Compound & Symmetry & System & lab value & Functional & Result \\
\hline
BaMn2Sb2 & I4/mmm & - & band gap 0.41 eV (tetragonal ThCr2Si2-type, four-probe electrical resistivity) & GW (G₀W₀@r2SCAN) & calculated smallest direct band-gap energy E$_g$,dir 0.75 eV; calculated electronic band gap E$_g$ with SOC included 0.47 eV; Z$_{VBM}$ 0.70; quasiparticle renormalization factor Z at the CBM 0.75 \\
Mg$_3$Ir$_4$Si & No. 139 & - & - & r²SCAN & ρλ along the worst axis 12.7 ×10⁻¹⁶ Ω m² \\
Y$_6$Se$_5$ & No. 12 & - & - & HSE & calculated bandgap 0.00 eV \\
SrFeGe2 & P21/m & - & - & r²SCAN & free-carrier plasma frequency 2.07 eV; Fermi-surface rms average of v$_F$ 3.00 ×10⁵ m/s; ρλ 38.9 ×10⁻¹⁶ Ω m²; ω$_p$,min 1.06 eV; ω$_p$,max 2.89 eV; ρλ along the most favorable axis 21.3 ×10⁻¹⁶ Ω m² \\
Sr3In2Ge2 & Immm & - & - & r²SCAN & absorption cross section per unit volume of a small sphere in water from 400 to 700 nm 12 μm²/μm³; absorption cross section per unit volume of a small sphere in water from 700 to 1350 nm 5.3 μm²/μm³ \\
Hf$_4$RhGa & No. 97 & - & - & r²SCAN & interband contribution to ε$_2$ at 0.5 eV 110; interband contribution to ε$_2$ at 0.75 eV 91; interband contribution to ε$_2$ at 1 eV 60; interband contribution to ε$_2$ at 1.25 eV 42; interband contribution to ε$_2$ at 1.5 eV 31; interband contribution to ε$_2$ at 2 eV 16 \\
Rb2SrAs2O7 & C2/c & - & - & r²SCAN & electron effective mass m* 0.49 m_e \\
Fe$_4$Co$_3$ & No. 139 & - & - & r²SCAN & colour parameter L* 76; colour parameter a* 2; b* value 0.00; CIE 1976 a,b chroma 2 \\
Ba2O(SO4) & C2/m & - & - & r²SCAN & average QTAIM atomic volume of Ba 26.1 Å^3; average QTAIM atomic volume of S 3.6 Å^3; average QTAIM atomic volume of O 17.0 Å^3 \\
Fr$_2$TlAgI$_6$ & No. 225 & - & - & r2SCAN+rVV10 & interband contribution to ε$_2$ at 3 eV 1.2; interband contribution to ε$_2$ at 5 eV 2.3 \\
La$_2$Zr$_2$O$_7$ & No. 12 & - & - & r²SCAN & electron DOS mass m$_{de}$ 0.55 m_e; effective conduction band density of states (300 K) 1e+19 per cm³; CB1–CB2 separation 0.70 eV; hole eff. mass 2.3 m_e; hole DOS effective mass 4.4 m_e; 300 K effective density of valence-band states N$_V$ 2.3e+20 per cm³ \\
ordered RbI$_{0.8}$Cl$_{0.2}$ & No. 71 & - & - & r2SCAN+SOC & SOC-induced valence-band spin splitting 0.00 meV; valence-band spin-splitting constant 0.00 eV Å; conduction-band spin splitting 0.00 meV; conduction-band spin-splitting coefficient α 0.00 eV Å \\
(C$_8$H$_{12}$N$_2$)(C$_2$H$_2$O$_4$) & No. 2 & - & - & HSE & calculated bandgap 4.28 eV \\
Ca2AsBr & C2/c & - & - & r2SCAN+rVV10 & calculated smallest direct band-gap energy E$_g$,dir 1.67 eV \\
V$_2$NiRh & No. 139 & - & - & r²SCAN & density of states at the Fermi level 0.91 per eV per atom \\
4H-BaSrMn$_2$O$_6$ & - & - & - & r2SCAN+U & electron effective mass m* 2.10 m_e \\
YCo4Sn4Ge2 & I-42m & 119Sn Mössbauer spectrum & - & r²SCAN & Sn Mössbauer isomer shift with respect to CaSnO$_3$ or SnO$_2$ 1.92 mm/s; QS(Sn) 1.97 mm/s; main component V$_{zz}$ of the EFG tensor at Sn -23.3 ×10²¹ V/m²; η of the EFG at Sn 0.36 \\
K$_2$CmF$_6$ & No. 71 & - & - & r²SCAN & K 3p orbital occupancy per atom 6.0; normalized first moment of the occupied K 3p projected density of states about the VBM -9.85 eV; Cm 6d PDOS per atom integrated over occupied states 1.1; centre of the filled Cm 6d band with respect to the valence band maximum -3.09 eV; Cm 5f PDOS per atom integrated over occupied states 6.7; centre of the filled Cm 5f band with respect to the valence band maximum -1.51 eV \\
ZnAl$_8$ & No. 139 & - & - & r²SCAN & Zn 3d orbital occupancy per atom 9.9; centroid of the occupied Zn 3d PDOS (E$_F$ = 0) -7.96 eV; Al 3p orbital occupancy per atom 2.2; centroid of the occupied Al 3p PDOS (E$_F$ = 0) -4.53 eV \\
KTl$_2$VF$_6$ & No. 14 & - & - & r2SCAN+U shifted to the HSE06 gap & direct absorption onset at α = 1 μm⁻¹ 3.70 eV; calculated E$_{onset}$ − E$_g$ 0.16 eV; direct absorption onset at α = 10 μm⁻¹ 6.94 eV; optical absorption coefficient for vertical transitions at a wavelength of 589 nm 0.00 per μm; ideal solar cell efficiency η (thickness L = 0.5 μm, direct absorption) 0.2 % \\
K$_2$CuRh$_3$F$_{12}$ & No. 12 & - & - & r²SCAN & magnetic moment per atom 0.00 μ_B/atom \\
C24H22Cl2N4O6 & P-1 & - & - & r2SCAN+rVV10 & electron effective mass m* along a direction tilted 17° from the reciprocal axis b* 14 m_e \\
CsGdW$_2$O$_8$ & No. 164 & - & - & HSE & calculated smallest direct band-gap energy E$_g$,dir 6.21 eV; calculated electronic band gap E$_g$ with SOC included 6.02 eV \\
VW$_4$Mo & No. 164 & - & - & r²SCAN & N(E$_F$) including spin-orbit coupling 0.38 per eV per atom \\